We ran r2SCAN+rVV10 on Rb2AgRhCl6 (Fm-3m) and found that its formation energy is -1.5 eV per atom. When Ta$_{3}$Ir (Pm$\bar{3}$n, No. 223) is calculated with r²SCAN, the formation energy is -0.5 eV per atom. When Pr$_{2}$CoAlO$_{6}$ (P2$_{1}$/c, No. 14) is calculated with r²SCAN, the density is 7.14 g/cm³. In the lab, Sr2MnGaO5 (Ima2) shows an ordered moment of 3.16 μB (for Mn, neutron powder diffraction). When Sr2MnGaO5 (Ima2) is calculated with r2SCAN+rVV10, the largest atomic moment is 3.13 μB, the magnetisation is 0.00 T and the lead of parallel spins over the best other order is -61 meV per magnetic atom. We ran r²SCAN on Zr$_{2}$Co$_{2}$PbTe (I$\bar{4}$2d, No. 122) and found that its density is 9.24 g/cm³, its energy above competing phases is -32 meV/atom and its cohesive energy is 4.84 eV/atom. When RbCrO$_{2}$ (I$\bar{4}$2d, No. 122) is calculated with r2SCAN+U, the magnetic moment is 0.8 μB per atom. We ran GGA-PBE on ZrIr3B (Pm-3m) and found that its shear modulus is 100 GPa and its Young's modulus is 265 GPa. When CsCaCeF$_{6}$ (F$\bar{4}$3m, No. 216) is calculated with r2SCAN+U (remark: the magnetic order is undecided), the largest atomic moment is 0.94 μB, the magnetisation is 0.06 T and the lead of parallel spins over the best other order is 0.0 meV per magnetic atom.